First-principles data

According to r2SCAN, TlAl2S3 (P-3m1) has a V/N of 23.2 Å3/atom.
At the r2SCAN level, Ca₄N₇Zr₄ (R3m, rhombohedral) shows a V/N of 14.2 Å3/atom.
At the r2SCAN level, Tc₄Ti₂V₃ (P3̄m1, trigonal) shows a V/N of 14.1 Å3/atom.
According to r2SCAN, CTe₂Zr₂ (P3̄m1, trigonal) has a V/N of 22.8 Å3/atom.
According to r²SCAN+rVV10, ordered Hf₀.₅Zr₀.₅O₂ (P4̄m2, tetragonal) has a V/N of 11.1 Å3/atom.
According to r2SCAN, GeSbTa₅W₁₇ (P4mm, tetragonal) has a V/N of 16.6 Å3/atom.
According to r2SCAN, AsO₄Ta (Pca2₁, orthorhombic) has a V/N of 14.8 Å3/atom.
According to r²SCAN+U, Fe₄LaMn₃O₁₂ (Im3̄, cubic) has a V/N of 10.5 Å3/atom.
According to r2SCAN, Ti4Cu2Au3C3 (P63/mmc) has a V/N of 13.2 Å3/atom.
At the r2SCAN level, W3MoC4 (P-6m2) shows a V/N of 10.4 Å3/atom.
At the r2SCAN level, C₂Hg₂Zr₃ (R3̄m, rhombohedral) shows a V/N of 17.3 Å3/atom.
According to r2SCAN, Ho3Ni6Ga2 (Im-3m) has a V/N of 15.4 Å3/atom.
According to HSEsol, Ag4CuCd7In4Se15I (P1) has a V/N of 27.5 Å3/atom.
At the r2SCAN level, FePd (P2/m, monoclinic) shows a V/N of 13.7 Å3/atom.
At the r2SCAN level, Nd₂O₁₂Te₃ (P3̄m1, trigonal) shows a V/N of 16.6 Å3/atom.
At the optB86b-vdW level, Se₃Zr (P2₁/m, monoclinic) shows a V/N of 23.8 Å3/atom. In the lab, Se3Zr (P21/m) shows a volume of 23.89 Å³/atom (diffraction).
At the r2SCAN level, S₃ScSeSiTl (P2₁2₁2₁, orthorhombic) shows a V/N of 24.1 Å3/atom.
According to r2SCAN, B₁₀Hf₇N₂ (P6̄m2, hexagonal) has a V/N of 10.3 Å3/atom.
According to r2SCAN, Al₂GeN₄Zn (P4̄2m, tetragonal) has a V/N of 10.8 Å3/atom.
According to r2SCAN, Ba2Zr6N9 (P-31m) has a V/N of 15.1 Å3/atom.
According to r²SCAN+rVV10, full-Heusler Fe2NbGa (Fm-3m) has a V/N of 13.4 Å3/atom.
At the r2SCAN level, Ca₂La₂NiO₈ (C2/m, monoclinic) (NSP calculation) shows a V/N of 12.3 Å3/atom.
According to r²SCAN+rVV10, InPO4 (P21/c) has a V/N of 12.6 Å3/atom. When InPO4 (Cmcm) is measured, the volume is 11.75 Å³/atom (diffraction).
According to PBEsol, LaTi3NbN5 (Pmmn) has a V/N of 11.1 Å3/atom.